At the SevenNet-0 (machine-learned potential) level, Pb3HfNb2O9 (space group Cmmm) (+3% [010] uniaxial strain) shows an average volume per atom of 14 Å³ per atom.
At the MEAM (force field) level, Fe2Co3Ni3 (space group P-4m2) shows an average volume per atom of 11 Å³ per atom.
According to rev-vdW-DF2, NbTa2C3 (space group P-3m1) has an average volume per atom of 11 Å³ per atom.
According to DFT (PBE), ordered Ga0.25Al0.75As (space group R3m) has an average volume per atom of 24 Å³ per atom.
According to DFT (PBE), LiAuS2 (space group C2/c) has a harmonic average of the effective mass of holes over crystal directions of 2.091 m0.
According to DFT (PBEsol), cuprite-type disilver oxide has a c11 of 89.54 GPa and a c44 of -2.13 GPa.
According to vdW-DF-cx, ZrSe2 (space group Fm-3m) (remark: doubtful) has a DOS near EF (about ±0.2 eV) of 0.486 states/eV per atom.
As measured, InAs (F-43m) has a volume of 27.79 Å³/atom (diffraction). According to DFT (PBE), ZB indium monoarsenide has an average volume per atom of 30 Å³ per atom.
According to r2SCAN meta-GGA, colquiriite-type LiCaVF6 has a magnetic moment per atom of 0.2 μ_B/atom.
At the MACE-MPA-0 (machine-learned potential) level, La2YLuO6 (space group Pm) (+3% [100] uniaxial strain, lateral dimensions fixed) shows a strain energy of 5.651 meV/atom and a uniaxial stress σ (positive in tension) of 3.966 GPa.
According to DFT (PBEsol), PbGe2SiO8 (space group Cmmm) (fixed SnGe2SiO8 cell) (remark: doubtful) has a static dielectric constant of 18.
At the DFT (PBEsol) level, ordered Cd0.25Zn0.75S0.5Se0.5 (space group Cmm2) ((100) in-plane biaxial strain of +0.8%) shows an electron effective mass of 0.11 m0.
At the DFT (PBEsol) level, RuCo4Cu (space group C2/m) (+2.4% [100] uniaxial strain) shows a DOS near EF (about ±0.2 eV) of 1.274 states/eV per atom, a degree of spin polarisation around EF of -33.51 % and a maximum spin magnetic moment on a single atom of 1.544 μ_B.
In the lab, unstrained MgO (Fm-3m) shows a band gap of 7.77 eV (reflectance). According to HSE06@PBE, wurtzite MgO (space group P63mc) (+1.6% uniaxial strain along [0001]) has a calculated direct gap Eg,dir of 5.116 eV.
According to DFT-LDA, ordered GeS0.125Se0.875 (space group Pm) has a calculated direct gap Eg,dir of 0.697 eV.
At the DFT (PBEsol) level, MgHf2O5 (space group Cmcm) (+2.25% [001] uniaxial strain) shows a lattice parameter along the a axis of 3.920 Å, a unit-cell parameter b of 10.20 Å, a unit-cell parameter c of 10.59 Å, a calculated density of 7.233 g/cc, a mean distance to the closest neighbouring atom of 2.010 Å and a distance from magnesium to the closest atom in its first coordination shell of 2.011 Å.
At the DFT (PBEsol) level, PdAu4 (space group C2/m) ((010) in-plane biaxial strain of +1.5%) shows a lattice parameter along the a axis of 9.573 Å, a unit-cell parameter b of 2.838 Å, a unit-cell parameter c of 7.058 Å, a calculated density of 17.94 g/cc, a mean distance to the closest neighbouring atom of 2.830 Å and a distance from palladium to the closest atom in its first coordination shell of 2.829 Å.
According to GW (G0W0@PBE), Sc3C2Br (space group P-3m1) has a calculated direct gap Eg,dir of 1.035 eV.
At the DFT (PBEsol) level, AgCrHfS4 (space group P2/m) (+1.6% [100] uniaxial strain) shows a lattice parameter along the a axis of 6.102 Å, a unit-cell parameter b of 3.528 Å, a unit-cell parameter c of 6.311 Å, a calculated density of 5.704 g/cc, a mean distance to the closest neighbouring atom of 2.462 Å and a distance from hafnium to the closest atom in its first coordination shell of 2.511 Å.
According to DFT (PBEsol), ZrS2 (zirconium disulphide) (space group I-42d) has an electron effective mass of 0.94 m0.
According to r2SCAN meta-GGA, ordered Ga0.25Al0.75N (space group Pm) ([100], [010] shear strain component = +1.2%) has a mean distance to the closest neighbouring atom of 1.893 Å, a distance from aluminum to the closest atom in its first coordination shell of 1.877 Å and a longest Al bond length in the first coordination shell of 1.903 Å.
According to r2SCAN meta-GGA, Hf2ZrSnO8 (space group P1) (+2.4% uniaxial strain along [001]) has an average volume per atom of 12 Å³ per atom.
Measurements on Ti0.5Hf0.5O2 (orthorhombic, Pbcn) find an optical gap of 3.42 eV (film, annealed, indirect allowed transition, XPS Hf:Ti 0.38:0.62, optical absorption). According to HSE06 hybrid DFT, ordered Ti0.5Hf0.5O2 (space group Cmmm) has a calculated bandgap energy of 3.7 eV.
According to DFT (PBE), half-Heusler TiPtGe ((111) in-plane biaxial strain of +0.5%) has an average volume per atom of 18 Å³ per atom.
According to DFT (PBE), Hg2O (dimercury oxide) (space group Pn-3m) (remark: doubtful) has a DOS near EF (about ±0.2 eV) of 0.240 states/eV per atom.
At the DFT (PBEsol) level, WReSe4 (space group P-6m2) shows a calculated bandgap energy of 0.0 eV.
At the PBE+U level, Zn2Ta2VO8 (space group C2/c) shows a magnetic moment per atom of 0.0 μ_B/atom.
In the lab, ZrO2 (tetragonal, P42/nmc) at ambient pressure shows a band gap of 5.8 eV. At the HSE06@PBE level, ZrO2 (space group P42/nmc) (at 7.5 GPa) shows a calculated bandgap energy of 6.1 eV.
At the GW (G0W0@PBEsol) level, YAl2N3 (space group P3m1) shows a calculated direct gap Eg,dir of 3.681 eV.
At the DFT (PBE) level, NaCaIn3P4 (space group P-43m) shows an electron effective mass of 0.07 m0.
According to PET-OMAD-S (machine-learned potential), GaAl2As2Bi (space group P3m1) has a shear modulus (VRH average) of 26.19 GPa, a Young's modulus E in the Hill approximation of 67.63 GPa, a c11 of 89.25 GPa, a c12 of 36.90 GPa, a c13 of 31.18 GPa and a c33 of 110.3 GPa.
When YP (Fm-3m) is measured, the volume is 22.57 Å³/atom (diffraction). At the DFT (PBE) level, YP (yttrium(III) phosphide) (space group F-43m) shows an average volume per atom of 31 Å³ per atom.